Calculated properties

We ran PBEsol on a V_Cu⁰ center in AgAl₂CuSe₄ [I4̄] (supercell size: 32 atoms) (remark: doubtful: the moment doesn't fit the electron count, so bands are partly filled on this k-mesh) and found that its net magnetic moment of the simulation cell (spin only) is 0.637 μ_B and its maximum atom-resolved spin moment is 0.077 μ_B.

We ran RPBE on In [R3̄m] and found that its electronic density of states near the Fermi level (within about 0.2 eV) is 0.420 states/eV per atom and its mean carrier speed at the Fermi energy is 14.67 10⁵ m/s.

We ran LDA on a (001)-oriented surface of O₂Ti [Pnma] (t_film = 13.6 Å) (remark: doubtful: it includes the strain energy of another functional's geometry) and found that its surface energy is 1.06 J/m^2. As measured, O2Ti (rutile, P42/mnm) has a mean surface energy of 2.2 J/m² (calorimetry).

When the (100) surface of Ga2PAs [Pmn21] (4.0 Å film) is calculated with revPBE+D3(BJ), the calculated energy gap is 1.93 eV. When bulk Ga2PAs (alloy, F-43m) is measured, the band gap is 2.0 eV (300 K).

When Ge₂PbSi₂₀Sn [P1] is calculated with PET-OMat-S (machine-learned potential), the Hill shear modulus is 50.31 GPa, the Young's modulus (Voigt–Reuss–Hill average) is 123.7 GPa, the highest phonon frequency at q = 0 for the cell used in the calculation is 480.6 cm-1, the E_mix (ref. SnGeSi₁₀ and PbGeSi₁₀, both Cm) is 0.219 meV per atom, the Poisson's ratio (Hill) is 0.230 and the vL (polycrystal) is 6.624 km s⁻¹.

We ran r²SCAN on Ni4GeSi3 [Amm2] and found that its unit cell dimension a is 3.207 Å, its b-axis length is 6.266 Å and its c-axis lattice parameter is 9.374 Å.

When the (111) surface of Rh2P [Fm-3m] (9.5 Å film) is calculated with PBE, the electronic density of states near the Fermi level (within about 0.2 eV) is 0.434 states/eV per atom.

When a (100)-oriented surface of BiNbO₈Si₂ [I4̄m2] (t_film = 10.3 Å) is calculated with PBE0@PBE, the ionization potential is 7.80 eV.

When O₅Ta₂ [Cmmm] is calculated with HSE06@PBE, the calculated energy gap is 3.98 eV. Measurements on O5Ta2 (orthorhombic) find a band gap of 4.1 eV.

When a sheet of GeSiO3 [R-3] (1 layer) is calculated with rev-vdW-DF2, the nearest-neighbor distance averaged over all atoms is 1.827 Å, the out-of-plane distance between the outermost atoms is 4.077 Å and the unit cell dimension a is 4.662 Å.

When the (11-20) surface of Tl3AsSe3 [R3m] (4.9 Å film) is calculated with WC, the electron affinity (EA) is 2.69 eV.

We ran PET-MAD-S 1.6 (machine-learned potential) on Zn5S4Se [R3m] and found that its cell volume per atom is 20.2 Å^3/atom.

We ran r2SCAN+rVV10 on a Ni_Co center in Co₂Ta [Fd3̄m] (1/16 substitution) (remark: doubtful: it includes the strain energy of another functional's geometry) and found that its substitutional energy is -0.01 eV.

We ran r²SCAN on an isolated sheet of NbSe₂ [P6₃/mmc] (thickness of 4 layers) and found that its electronic density of states near the Fermi level (within about 0.2 eV) is 0.871 states/eV per atom.

We ran PBEsol on a (100)-oriented surface of O₂V(R) (t_film = 4.5 Å) and found that its surface energy is 0.83 J/m^2.

We ran r²SCAN on a (101̄0)-oriented surface of wurtzite CdS [P6₃mc] (t_film = 14.6 Å) and found that its surface energy is 0.42 J/m^2.

We ran LDA on cubic CaO₃Ti [Pm3̄m] and found that its vL (polycrystal) is 9.531 km s⁻¹, its speed of sound (shear waves, polycrystal) is 5.465 km s⁻¹ and its elastic Debye temperature θD is 811.0 K. Measurements on CaO3Ti (orthorhombic, Pnma) find a longitudinal speed of sound of 8.84 km/s (polycrystal) and a transverse speed of sound of 5.07 km/s (polycrystal). Measurements on CaO3Ti (perovskite, Pnma) find a Debye temperature of 750 K (from elastic constants, from room-temperature mean sound velocity).

We ran PBEsol+D3 on a sheet of BiSbSe3 [R3m] (2 layers) (remark: doubtful) and found that its ionization potential is 5.41 eV.

When MoWCr2Si8 [P-1] is calculated with MACE-MPA-0 (machine-learned potential), the K0 is 231 GPa.

When an isolated sheet of rhombohedral MoS₂ (thickness of 2 layers) is calculated with PBE+D3(BJ), the energy of cleavage is 0.55 J/m^2.

When a (110)-oriented surface of β-Mn₂O₇V₂ (t_film = 15.3 Å) is calculated with PBE, the electron affinity (EA) is 4.92 eV. Experiment gives Mn2O7V2 (phase not stated) an electron affinity of 3.9 eV (film, n-type, undoped, UPS and optical gap).

We ran HSE06@PBE on the (100) surface of rutile SnO2 [P42/mnm] (11.9 Å film) and found that its electron affinity (EA) is 6.39 eV. As measured, SnO2 (P42/mnm) has an electron affinity of 5 eV.

When a (0001)-oriented surface of O₃Rh₂ [R3̄c] (t_film = 6.9 Å) is calculated with PBE (remark: doubtful: it includes the strain energy of another functional's geometry), the surface energy is 1.23 J/m^2.

When a (110)-oriented surface of AgNaO [F4̄3m] (t_film = 5.9 Å) is calculated with PBE (remark: doubtful: it includes the strain energy of another functional's geometry), the surface energy is 0.24 J/m^2.

When a Sn_Ga center in ordered In₀.₅Ga₀.₅As₀.₅Sb₀.₅ [Pmm2] (1/8 substitution) is calculated with r2SCAN+rVV10, the calculated E_gap (HOMO-LUMO) is 0.000 eV.

When a Zr_Sc center in ClCu₂N₂Sc [P6̄m2] (1/4 substitution) is calculated with r2SCAN+SOC (remark: doubtful: it includes the strain energy of another functional's geometry), the substitutional energy is -0.60 eV.

When a (101̄0)-oriented surface of wurtzite GaSb [P6₃mc] (t_film = 3.7 Å) is calculated with PBEsol, the electron affinity (EA) is 3.77 eV. Experiment gives GaSb (F-43m) an electron affinity of 4.06 eV (approximate value).

When a (010)-oriented surface of ordered In₀.₅Ga₀.₅Sb [Cm] (t_film = 8.6 Å) is calculated with PBEsol (remark: doubtful), the electronic density of states near the Fermi level (within about 0.2 eV) is 0.344 states/eV per atom.

When a (001)-oriented surface of tetragonal Si₂W [I4/mmm] (t_film = 11.8 Å) is calculated with PBEsol (remark: doubtful: it includes the strain energy of another functional's geometry), the surface energy is 2.80 J/m^2.

When CHf₅N₅Ta [P3m1] is calculated with PBEsol, the electronic density of states near the Fermi level (within about 0.4 eV) is 0.284 states/eV per atom.

When the (111) surface of Au [Fm-3m] (18.8 Å film) is calculated with PBE+D3, the electronic density of states near the Fermi level (within about 0.2 eV) is 0.300 states/eV per atom.

We ran PBE0@PBE on a (100)-oriented surface of H₄K₂Pt [I4/mmm] (t_film = 14.2 Å) and found that its calculated lowest direct bandgap is 4.541 eV.